Compound  Space group  Case  Functional  Remark  Result  experiment
HfMoCN  R3m  -  DFT (PBEsol)  -  E_f -0.89 eV/atom  -
Ca₂ZnGe₃H₂  Pm, #6  -  PET-OMat-S (machine-learned potential)  -  E_f -0.36 eV/atom  -
MoSTe  R3m  at 2 GPa  HSE06@PBE  -  theoretical minimum direct band gap 2.055 eV  -
Cr₄GaSiC₂  P6̄m2, #187  -  PET-OMat-S (machine-learned potential)  without LO-TO splitting  highest phonon wavenumber at q = 0 (without LO–TO splitting) 655 cm-1  -
Nb3MoSe8  Pmm2  -  rev-vdW-DF2  -  lattice parameter along the a axis 3.417 Å; b lattice parameter 12.79 Å; c lattice constant 5.923 Å; ρ_calc 6.457 g cm⁻³; nearest-neighbor distance averaged over all atoms 2.583 Å; d_min(Mo–first shell) 2.558 Å  -
ZrTiN2  P-6m2  +1.5% biaxial strain in the (0001) plane, other dimensions held  PET-OMAD-S (machine-learned potential)  -  lowest zone-center optical phonon frequency (negative if imaginary) 188.4 cm-1  -
Li₂Mg₃As₂Te  P4/mmm, #123  with the lattice vectors of Li₂Mg₃As₂Se  DFT (PBE)  -  density of states within about 0.2 eV of the Fermi energy 0.262 states/eV per atom  -
HfZrO4  P-4m2  +1% uniaxial strain along [001]  DFT (PBE)  without LO-TO splitting  highest phonon wavenumber at q = 0 (without LO–TO splitting) 641 cm-1  -
Cu₂GaAlO₄  Pnnm, #58  -4.5% equibiaxial strain in (001)  TASK  -  theoretical minimum direct band gap 2.671 eV  -
ordered Sn₀.₃₇₅Si₀.₆₂₅  P4̄3m, #215  -  DFT (r2SCAN)  without LO-TO splitting  highest phonon wavenumber at q = 0 (without LO–TO splitting) 428 cm-1  -
ordered Mg₀.₅Zn₀.₅O  P3m1, #156  (0001)-plane biaxial strain: +3%, cell clamped out of plane  DFT (PBEsol)  -  static k value 8.7  -
titanium borate  R3̄c, #167  with the lattice vectors of LuBO₃  AM05  -  magnetic moment 0.20 μ_B/atom  -
RuCuAl₂  P4/mmm, #123  -  PET-OMat-S (machine-learned potential)  -  second-order elastic constant C44 99.11 GPa; νH 0.264; polycrystalline longitudinal sound velocity 6.308 km/s; transverse sound velocity vt of the polycrystalline aggregate 3.574 km/s; θD from elastic constants 497.9 K  -
Mg3B2O6  Pnnm  -4.5% biaxial strain in the (010) plane  DFT (PBEsol)  -  reciprocal of the direction-averaged inverse hole effective mass 2.432 m0; elastic strain energy 41.93 meV atom⁻¹; half-trace of the in-plane stress tensor (compression negative) -16.57 GPa  -
In₄AlP₃Sb₂  R3m, #160  -  vdW-DF2  -  average volume per atom 31.9 Å³ per atom  -
Sr₂Ca₂As₂O  Cmm2, #35  +1% equibiaxial strain in (100)  DFT (r2SCAN)  -  conduction-band effective mass 0.31 m0  -
WO3  Pm-3m  -1% biaxial strain in the (001) plane  DFT (PBEsol)  without LO-TO splitting  highest phonon wavenumber at q = 0 (without LO–TO splitting) 603 cm-1  -
SbF3  Fm-3m  -  DFT-LDA  -  lowest zone-center optical phonon frequency (negative if imaginary) -202.4 cm-1  -
Nb₄O₅S₅  P1̄, #2  -  DFT (PBE)  -  average volume per atom 23.7 Å³ per atom  -
B1-molybdenum mononitride  Fm3̄m, #225  -  DFT (PBEsol)  -  average volume per atom 9.9 Å³ per atom  MoN (P63mc): volume 10.01 Å³/atom (diffraction)
Ga3AsSb2  Imm2  -  r2SCAN+rVV10  doubtful: so small a gap may close between the k-points  theoretical bandgap energy 0.04 eV  -
1T-PtS2  P-3m1  on the lattice of PtSe2  PBE+D3(BJ)  -  nearest-neighbor distance averaged over all atoms 2.449 Å; mean bond length between the S site and its 3 nearest neighbours 2.449 Å  -
Pb₂LaNbO₆  Fm3̄m, #225  -  SevenNet-l3i5 (machine-learned potential)  -  average volume per atom 16.4 Å³ per atom  -
calcium cyanamide  R3̄m, #166  -  DFT (PBE)  -  average volume per atom 14.9 Å³ per atom  volume 14.54 Å³/atom (diffraction)
Ta₂VCrNi₂  Amm2, #38  -  DFT (PBE)  -  lattice parameter along the a axis 8.068 Å; b lattice parameter 4.857 Å; c lattice constant 8.361 Å  -
silver plumbite  C2/c, #15  -  DFT (PBE)  doubtful  reciprocal of the direction-averaged inverse hole effective mass 1.050 m0  -
YScAlInN₄  Cm, #8  -  DFT (r2SCAN)  -  reciprocal of the direction-averaged inverse hole effective mass 0.682 m0  -
yttrium niobate  P2₁, #4  -  SevenNet-l3i5 (machine-learned potential)  -  average volume per atom 12.5 Å³ per atom  YNbO4 (C2/c): volume 12.22 Å³/atom (diffraction)
zinc-blende Si₀.₅Ge₀.₅  -  -0.8% equibiaxial strain in (110)  MS2  -  average volume per atom 21.1 Å³ per atom  -
MoReS₄  Pm, #6  ε_[100] = -0.5%, uniaxial  r2SCAN+D3(BJ)  -  density of states within about 0.2 eV of the Fermi energy 0.498 states/eV per atom; elastic strain energy 0.211 meV atom⁻¹; axial stress under uniaxial loading (tensile positive) -0.706 GPa  -
SnPbSe₂  P4/mmm, #123  -  DFT (PBEsol)  -  E_f -0.48 eV/atom  -
ruthenium  -  +0.75% equibiaxial strain in (0001)  rev-vdW-DF2  -  density of states within about 0.2 eV of the Fermi energy 0.803 states/eV per atom; mean Fermi velocity ⟨vF⟩ 6.759 10⁵ m/s; elastic strain energy 3.073 meV atom⁻¹; half-trace of the in-plane stress tensor (compression negative) 4.663 GPa  -